rVV10 gives gamma-germanium telluride (ε$_{biax}$ = +1% in the (001) plane) a calculated band gap of 0.68 eV. When unstrained GeTe (distorted rock salt, R3m) is measured, the band gap is 0.6 eV. QSGW predicts that rubidium calcium bromide in Pm$\bar{3}$m, No. 221 has a calculated band gap of 7.49 eV. DFT-HSE06 predicts that wolframite-type scandium tantalate (ε$_{biax}$ = -0.75% in the (010) plane) has a calculated band gap of 5.86 eV. DD-RSH-CAM gives Pb5ZnS3Se3 in R3 a calculated band gap of 1.39 eV. B3PW91 predicts that zinc-blende mercury telluride (remark: doubtful: the run may have ended in a false, metastable or unconverged electronic or spin state) has a calculated band gap of 0.42 eV. In experiments on it, the band gap is 0.0 eV (300 K). DFT-r2SCAN gives CaMgIn in P4/nmm, No. 129 (external pressure of 3 GPa) a calculated band gap of 0.00 eV. DFT-HSE06 gives LaNiZn$_4$ in P$\bar{6}$m2, No. 187 a calculated band gap of 0.00 eV. DFT-HSE06 gives Mg3Cu2In in P4/mmm a calculated band gap of 0.00 eV. GW (G0W0 from r2SCAN) predicts that alpha-quartz GeO2 in P3121 (+6.75% shear strain between [1-100] and [11-20]) has a calculated band gap of 6.42 eV. When unstrained GeO2 (hexagonal, quartz type, P3121) is measured, the band gap is 6.6 eV. HSE06+D3 gives In$_2$GaAl$_3$Se$_3$S$_3$ in P31m, No. 157 a calculated band gap of 2.24 eV. DFT-r2SCAN gives La2Y2O4TeSe in Amm2 (+1% biaxial strain in the (001) plane) a calculated band gap of 2.49 eV. DFT-HSE06 predicts that CaZn$_2$AlGa in F222, No. 22 has a calculated band gap of 0.00 eV. OFR2 predicts that Mg$_2$Sc$_2$Ni in I4/mmm, No. 139 (ε$_{biax}$ = -1% in the (001) plane) has a calculated band gap of 0.00 eV. DD-r2SCANH gives YSH in P-6m2 a calculated band gap of 2.91 eV. optB86b-vdW predicts that CaMgAu$_2$Sn in I$\bar{4}$m2, No. 119 (using the SrMgAu$_2$Sn cell parameters) has a calculated band gap of 0.00 eV. DFT-HSE06 predicts that LiZrNO in P$\bar{6}$m2, No. 187 has a calculated band gap of 2.66 eV. DFT-HSE06 gives Zr$_2$PtPd in Cmmm, No. 65 (using the Ti$_2$PtPd cell parameters) a calculated band gap of 0.00 eV. B3LYP+SOC predicts that Mg2Cd5STe6 in R3m (+2.4% biaxial strain in the (0001) plane) has a calculated band gap of 1.13 eV. r2SCAN+SOC predicts that ordered LiIn$_{0.5}$Ga$_{0.5}$Te$_2$ in I$\bar{4}$, No. 82 (external pressure of 8 GPa) has a calculated band gap of 1.68 eV. DFT-PBEsol gives TiNi2Si2 in P4/mbm a calculated band gap of 0.00 eV. DFT-HSE06 predicts that Sc$_4$La$_3$BiO$_{12}$ in P1, No. 1 (ε$_{biax}$ = +2% in the (001) plane) has a calculated band gap of 4.74 eV. rVV10 gives Ti$_3$PtSe$_8$ in P$\bar{3}$m1, No. 164 (using the Hf$_3$PtSe$_8$ cell parameters) a calculated band gap of 0.00 eV. DSH predicts that RhPS in P213 has a calculated band gap of 2.02 eV. rev-vdW-DF2 gives WMo3SSe7 in P3m1 a calculated band gap of 0.59 eV.